Formula; Space group; System; experiment; Functional; Remark; Result
GeS; No. 51; -; GeS (Pnma): volume 20.48 Å³/atom (diffraction); DFT (LDA); -; cell volume per atom 25.1 Å3/atom
Ru2CuAl6; No. 12; at a pressure of 2.5 GPa; -; PET-OMAD-S (machine-learned potential); -; cell volume per atom 13.6 Å3/atom
Sr2Cr3As2O2; No. 139; ferromagnetic; Sr2Cr3As2O2 (I4/mmm): a = 4.008, c = 18.821 Å (298 K, synchrotron powder X-ray diffraction); DFT-PBEsol; -; "lattice parameter a 3.951 Å; c lattice constant 18.61 Å; mass per unit volume 5.868 g cm⁻³; mean nearest-neighbor separation 2.312 Å"
Y3ScIn4O12; No. 6; -; -; DFT (r2SCAN); -; hole effective mass m_h* harmonically averaged over directions 1.391 m_e
CdPb4S3Se2; I4/mmm; -; -; LAK; -; calculated electronic band gap 1.39 eV
KAuH3; No. 139; -; -; MS1; -; ΔH_f -0.23 eV/atom
Sr2Ca4SeTe5; C2/m; +1% uniaxial strain along [010]; -; DFT (r2SCAN); -; "hole effective mass m_h* harmonically averaged over directions 0.390 m_e; total energy per atom referenced to zero strain 0.554 meV per atom; σ_uniaxial (tensile > 0) 0.566 GPa"
LiLu2NbO6; No. 14; +1.6% (010) biaxial strain, out-of-plane dimension fixed; -; HISS+SOC; -; calculated minimum direct band gap 6.059 eV
AgNaZnSiTe4; No. 82; -; -; DFT-PBEsol; -; "mass per unit volume 4.961 g cm⁻³; mean nearest-neighbor separation 2.633 Å; lattice parameter a 6.002 Å; c lattice constant 13.65 Å; average Na-site bond length (4 nearest neighbors) 2.931 Å"
Ge2Te5; No. 12; -; -; DFT (r2SCAN); -; ΔH_f 0.02 eV/atom
Cu2AuSn4; No. 166; at a pressure of 2.5 GPa; -; LAK; -; density of states within about 0.2 eV of the Fermi energy 0.333 states/eV per atom
MoCo; Pm-3m; -; -; EAM (force field); not the ground state; bulk elastic modulus 186 GPa
RbKAgAs; No. 11; -; -; PET-OMat-S (machine-learned potential); -; bulk elastic modulus 17 GPa
ZnTiO3; No. 62; -; ZnTiO3 (R-3): band gap 3.1 eV; hybrid DFT (HSE06); -; calculated electronic band gap 3.88 eV
HgAl2O4; P-42m; -; -; DFT-PBEsol; -; cell volume per atom 13.5 Å3/atom
ordered Ga0.25Al0.75N; No. 215; -; -; SevenNet-0 (machine-learned potential); -; cell volume per atom 10.9 Å3/atom
RbOsF6; No. 166; -; -; hybrid DFT (HSE06); -; ΔH_f -2.25 eV/atom
Ti3MoSe8; No. 164; -; -; rev-vdW-DF2; -; "mass per unit volume 5.728 g cm⁻³; mean nearest-neighbor separation 2.553 Å; lattice parameter a 3.471 Å; c lattice constant 24.21 Å; average Mo-site bond length (6 nearest neighbors) 2.578 Å"
Ga2Al4P5As; No. 156; ε_biax = -1.5% in the (0001) plane; -; r²SCAN+D3(BJ); -; cell volume per atom 20.2 Å3/atom
C20H17N3O3; No. 1; at a pressure of 4 GPa; -; HSE06+D3; -; calculated minimum direct band gap 4.082 eV
B20 FeSi; -; ε_biax = -1.5% in the (110) plane; -; PET-MAD-S 1.6 (machine-learned potential); -; "total energy per atom referenced to zero strain 6.932 meV per atom; ⟨σ_∥⟩ (tension positive) -7.065 GPa"
PtN2; Pa-3; -1.5% biaxial strain in the (111) plane; unstrained PtN2 (Pa-3): a = 4.804 Å (synchrotron X-ray diffraction); hybrid DFT (HSE06); -; "lattice parameter a 4.756 Å; mass per unit volume 13.78 g cm⁻³; mean nearest-neighbor separation 1.623 Å; shortest N nearest-neighbour distance 1.410 Å; maximum first-shell N–neighbour separation r_max 1.415 Å; perpendicular strain ε_⊥ along the (111) normal 1.301 %"
C15 TaCo2; No. 227; -; -; DFT (LDA); -; magnetization M 0.00 μ_B/atom
LiFeI4; No. 10; nonmagnetic calculation; -; LAK; -; density of states within about 0.4 eV of the Fermi energy 1.155 states/eV per atom
Cs2MgSnSe4; No. 121; -; -; r²SCAN-L; -; ΔH_f -1.12 eV/atom
MgCoIrSn; No. 216; in the MgRuIrSn lattice; -; optB86b-vdW+SOC; -; magnetization M 0.10 μ_B/atom
SrMg2Au2Pb2; No. 166; in the SrMg2Au2Sn2 lattice; -; rMS-RPBEl; -; density of states within about 0.2 eV of the Fermi energy 0.297 states/eV per atom
TaAg3; No. 225; -; -; DFT-PBEsol; -; "density of states within about 0.2 eV of the Fermi energy 0.422 states/eV per atom; ⟨v_F⟩ 4.523 10⁵ m/s; Voigt–Reuss–Hill shear modulus 34.87 GPa; aggregate Young's modulus Y (VRH) 97.62 GPa; ν (Hill average) 0.400"
Cu2CdSnS2Se2; No. 7; -; -; PET-MAD-S 1.6 (machine-learned potential); -; cell volume per atom 22.8 Å3/atom
CrF6; No. 148; ε_biax = -0.75% in the (11-20) plane; -; rev-vdW-DF2; -; "total energy per atom referenced to zero strain 0.522 meV per atom; ⟨σ_∥⟩ (tension positive) -0.228 GPa"
CaYSe2; No. 123; -; -; MS0; -; "density of states within about 0.2 eV of the Fermi energy 0.306 states/eV per atom; ⟨v_F⟩ 7.664 10⁵ m/s; energy difference ΔE with respect to the R-3m phase 4.44 meV per atom"
CrPt6Pb; No. 123; -; -; PBEsol+DMFT; -; "largest long-lived d-shell local moment in the paramagnetic state 3.454 Bohr magnetons; max. instantaneous d moment 3.703 Bohr magnetons"